DFT results

According to rev-vdW-DF2, TaNb5N6 (P-62m) has a heat of formation of -1.40 eV atom⁻¹. At the HSE12s level, ScGaSe2Te (Imm2) (remark: doubtful) shows a computed E_gap of 0.27 eV. According to PBEsol, Ru2PtNi (Pmm2) (remark: without LO-TO splitting) has a highest phonon wavenumber at q = 0 (without LO–TO splitting) of 246 cm⁻¹. At the optB86b-vdW level, monoclinic BiSbSeTe2 (P2/m) shows an atomic volume of 31.8 Å^3/atom. According to WC, tetragonal NbCoGa2 (P4/mmm) has a density of electronic states g(E) within roughly 0.2 eV on either side of the Fermi level of 0.480 states/eV per atom, a Fermi-surface average of vF of 4.578 10⁵ m/s, a spin polarization near the Fermi level of 16.20 % and a highest spin magnetic moment among all atomic sites of 0.407 Bohr magnetons. At the PBEsol level, orthorhombic MgZn3O4 (Cmmm) (-3.6% axial strain along [100] at fixed cross-section) shows a strain energy per atom of 13.78 meV/atom and a σ_uniaxial (tensile > 0) of -11.88 GPa. According to HSE06+D3(BJ), monoclinic Mo3S3Se2Te (Cm) has a computed E_gap of 1.11 eV. At the r²SCAN-L level, tetragonal Ti6Ru2Zn3Cd (I4mm) (remark: doubtful: it includes the strain energy of another functional's geometry) shows a heat of formation of -0.31 eV atom⁻¹. At the r²SCAN level, Sc2InN3 (C2/m) shows a frequency of the lowest Γ-point optical mode (negative values denote imaginary frequencies) of 130.9 cm⁻¹. At the DD-r²SCANH level, tetragonal Cs2ZnCl4 (cesium tetrachlorozincate) (I4/mmm) shows a computed E_gap of 6.82 eV. At the PBEsol+D3(BJ)-ATM level, cubic LiTaIrAl (F-43m) (at p = 12 GPa) shows an atomic volume of 13.2 Å^3/atom. According to r²SCAN, TaWMo2P4 (Amm2) has an atomic volume of 14.8 Å^3/atom. According to SOGGA, triclinic Mg4Sn3GeN8 (P1) has a heat of formation of -0.51 eV atom⁻¹. According to r²SCAN, tetragonal Re3Si4 (I4/mmm) has a frequency of the lowest Γ-point optical mode (negative values denote imaginary frequencies) of 65.69 cm⁻¹. At the PBEsol+SOC level, cubic ScCo4Zn (F-43m) (+3% [111] uniaxial strain) shows a magnetic moment of 0.78 μ_B/atom. According to r²SCAN+SOC, Ba2CuNiGe6 (Amm2) (at 8 GPa) has an atomic volume of 18.9 Å^3/atom. At the AM05 level, Ag3BiSe4 (P-43m) shows a computed E_gap of 0.00 eV. According to r²SCAN, monoclinic Ru5Ge (P2/m) (-1% [010] uniaxial strain) has an atomic volume of 13.7 Å^3/atom. According to MVS, monoclinic NaHBrI (Pm) has a computed direct gap Eg,dir of 4.887 eV. At the r²SCAN level, ZrTiPt2Si2 (P-4m2) (-1.5% biaxial strain in the (001) plane) shows a strain energy per atom of 6.023 meV/atom and a mean in-plane stress (negative in compression) of -3.564 GPa. According to BKS (force field), alpha-cristobalite silica has an atomic volume of 13.2 Å^3/atom. As measured, it has a volume of 14.35 Å³/atom (diffraction). According to LDA, AgCuAl4 (P4/mmm) has an atomic volume of 16.5 Å^3/atom. At the PET-MAD-S 1.6 (machine-learned potential) level, tetragonal CdZnSi2As4 (I-4) shows a frequency of the lowest Γ-point optical mode (negative values denote imaginary frequencies) of 64.59 cm⁻¹. At the rMS-RPBEl level, monoclinic CsRbH4N2 (Pm) shows a me* of 0.43 m0. According to DD-RSH-CAM, tetragonal ScTaO4 (scandium tantalate) (I-4m2) (-0.75% [001] uniaxial strain) has a computed direct gap Eg,dir of 5.487 eV. At the EAM (force field) level, tetragonal TiPt6Pd (P4/mmm) (under biaxial strain of +1% in the (001) plane) shows a strain energy per atom of 1.687 meV/atom and a mean in-plane stress (negative in compression) of 1.770 GPa. At the PBEsol level, tetragonal KLi2SbS4 (I-42m) shows an incompressibility of 27 GPa. At the PET-MAD-S 1.6 (machine-learned potential) level, InAl3Sb2As2 (P3m1) (remark: without LO-TO splitting) shows a highest phonon wavenumber at q = 0 (without LO–TO splitting) of 361 cm⁻¹. According to HSE06, Co3Ni (Pm-3m) (at 4.5 GPa) has an atomic volume of 10.8 Å^3/atom. According to vdW-DF-cx, tetragonal LaHfRh2 (P4/mmm) has a density of electronic states g(E) within roughly 0.2 eV on either side of the Fermi level of 0.806 states/eV per atom and a Fermi-surface average of vF of 3.302 10⁵ m/s. At the r²SCAN level, rhombohedral Cd5SSe3Te (R3m) shows a frequency of the lowest Γ-point optical mode (negative values denote imaginary frequencies) of 22.01 cm⁻¹. According to HSE06, cubic Mg2GeO4 (magnesium orthogermanate) (Fd-3m) (+2.4% [001] uniaxial strain) has a computed E_gap of 5.11 eV. In experiments on Mg2GeO4 (spinel, Fd-3m), the optical gap is 5.1 eV (film, spectroscopic ellipsometry).